When lanthanum scandium tin silicide (La<sub>2</sub>Sc<sub>2</sub>SnSi) [I4mm] ((001) biaxial strain, ε = +0.5%) is calculated with GGA-PBE, the average volume per atom is 27.9 A^3/atom.
When Sn2SSe [P4/mmm] is calculated with GGA-PBE, the average volume per atom is 26.4 A^3/atom.
When body-centered tetragonal elemental tin [I4/mmm] (uniaxial strain ε = -1.2% along [100]) is calculated with MACE-MPA-0 (machine-learned potential), the average volume per atom is 27.5 A^3/atom. Measurements on unstrained Sn (I4/mmm) find a volume of 29.51 Å³/atom (diffraction).
We ran GFN1-xTB (tight binding) on indium aluminum phosphide (In<sub>4</sub>AlP<sub>5</sub>) [R3m] and found that its average volume per atom is 25.4 A^3/atom.